6H-SiC (started as P63mc (form 1)) was studied in GGA-PBEsol, where its E_form equals -0.27 eV per atom. When it is measured, the formation enthalpy is -74.5 kJ/mol (6-layer polytype, at 298 K, by electromotive force measurements). ordered GeHf0.5Ti0.5O3 (I4mm, No. 107) was studied in GGA-PBE (remark: doubtful: it includes the strain energy of another functional's geometry), where its E_form equals -2.19 eV per atom. kieserite-type H2NiSeO5 was studied in GGA-PBE, where its E_form equals -0.77 eV per atom. Zr2InTe3 (P-3m1) was studied in GGA-PBEsol (remark: doubtful: it includes the strain energy of another functional's geometry), where its E_form equals -0.59 eV per atom. ReSSe (P6_3mc, No. 186) was studied in rSCAN (remark: doubtful: it includes the strain energy of another functional's geometry), where its E_form equals -0.23 eV per atom. Within PET-OMat-S (machine-learned potential), C2Si3 (R3m, No. 160) is found to have an E_form of -0.03 eV per atom. wurtzite CdTe (started as wurtzite) was studied in PBEsol+D3(BJ), where its E_form equals -0.20 eV per atom. As measured, CdTe (zincblende, F-43m) has a formation enthalpy of -22.1 kcal/mol. Ta3SiGe4 (P-43m, No. 215) was studied in WC, where its E_form equals 0.89 eV per atom. Mo2PTe2 (R-3m, No. 166) was studied in DFT-LDA (remark: doubtful: it includes the strain energy of another functional's geometry), where its E_form equals -0.22 eV per atom. Within MACE-MPA-0 (machine-learned potential), AlB3N4 (Pmm2) (remark: doubtful: it includes the strain energy of another functional's geometry) is found to have an E_form of -0.88 eV per atom. LiInTe2 (P3m1) was studied in GGA-PBE, where its E_form equals -0.58 eV per atom. Within GGA-PBE, Hf3TaC4 (Pm-3m) is found to have an E_form of -0.93 eV per atom. Within GGA-PBEsol, RuZrN2 (P-6m2) is found to have an E_form of -0.34 eV per atom. Within PW91, magnetite (Fe3O4) (Fd-3m, No. 227) (remark: doubtful: it includes the strain energy of another functional's geometry) is found to have an E_form of -1.31 eV per atom. In the lab, it shows a formation enthalpy of -1118 kJ/mol (magnetite, 298 K). Within rVV10, Mo3ReS8 (Pmm2) is found to have an E_form of -0.82 eV per atom. Within optB88-vdW, TiPd5 (F-43m, No. 216) (remark: doubtful: it includes the strain energy of another functional's geometry) is found to have an E_form of -0.18 eV per atom. Hf2TiMoN4 (P4mm, No. 99) was studied in GGA-PBEsol (remark: doubtful: it includes the strain energy of another functional's geometry), where its E_form equals -1.74 eV per atom. BaEu2Zr2Te7 (Cccm, No. 66) was studied in PBE+U, where its E_form equals -1.38 eV per atom. Sc2LaAlO6 (R3, No. 146) was studied in GGA-PBEsol, where its E_form equals -3.39 eV per atom. Au2AgSn (P-6m2, No. 187) was studied in SevenNet-l3i5 (machine-learned potential), where its E_form equals 0.01 eV per atom. Within PBE+U, GdCo6Ge6 (Cmcm, No. 63) is found to have an E_form of -0.32 eV per atom. Within revTPSS, CuAlO2 (P3m1, No. 156) (remark: doubtful: it includes the strain energy of another functional's geometry) is found to have an E_form of -1.59 eV per atom. AgBiO2 (C2/m, No. 12) was studied in GGA-PBE (remark: doubtful: it includes the strain energy of another functional's geometry), where its E_form equals -0.70 eV per atom. TiSi2C3 (P3m1, No. 156) was studied in r²SCAN (remark: doubtful: it includes the strain energy of another functional's geometry), where its E_form equals -0.26 eV per atom.